Calculated properties

* Rb2AgInI4 in P2/m, No. 10: PET-MAD-S 1.6 (machine-learned potential) shear modulus (Hill average) 6.35 GPa, Young's modulus (Hill average) 16.61 GPa, Poisson's ratio (Hill average) 0.308, longitudinal speed of sound in a polycrystal 2.264 km/s, transverse speed of sound in a polycrystal 1.192 km/s, elastic Debye temperature 114.3 K
* Ti4Cu in I4/m: MACE-MPA-0 (machine-learned potential) volume 16.0 Å³/atom
* AsSeCl in C2/m, No. 12, at 1 GPa: HSE06+D3(BJ) (remark: without LO-TO splitting) highest zone-center phonon frequency 294 cm-1
* InGa5AlP7 in R3m, No. 160, on the lattice of InGa5AlAs7: HSE calculated smallest direct gap 1.459 eV
* Mg2BiSbO6 in R-3, No. 148: r2SCAN+D3(BJ) static dielectric constant 23.4
* Cr3Si-type Nb3Rh: vdW-DF-cx volume 16.8 Å³/atom; vs measured: volume = 16.73 Å³/atom (diffraction)
* AgAlSe2 in P63/mmc: GGA-PBEsol (remark: doubtful) mean electronic relative permittivity 8.213, long-wavelength refractive index (mean over directions) 2.866; vs measured: AgAlSe2 (chalcopyrite, I-42d): refractive index = 2.47
* MgAl2TiO6 in R3, No. 146, -1.2% uniaxial strain along [0001]: r²SCAN energy relative to the unstrained cell 1.360 meV/atom, uniaxial stress, positive in tension -3.908 GPa
* Y2OSeF2 in R-3m, No. 166: optB86b-vdW calculated band gap 2.56 eV
* Ca2IrCdC in P4/mmm, No. 123, on the lattice of Ca2IrAgC: SOGGA density of states within about 0.2 eV of the Fermi level 0.433 states/eV per atom
* HfZr4Ag in P4/mmm: GGA-PBEsol lowest optical phonon at the zone centre (negative if imaginary) 56.65 cm⁻¹, resistivity from phonons at 300 K (in the basal plane) 60.05 μΩ cm, resistivity from phonons at 300 K (along c) 114.2 μΩ cm, electron-phonon coupling constant λ 1.084, electrons' mean free path at 300 K 2.243 nm
* Sn2Pb3Si3 in Cmm2, No. 35: SG4 formation energy 0.35 eV/atom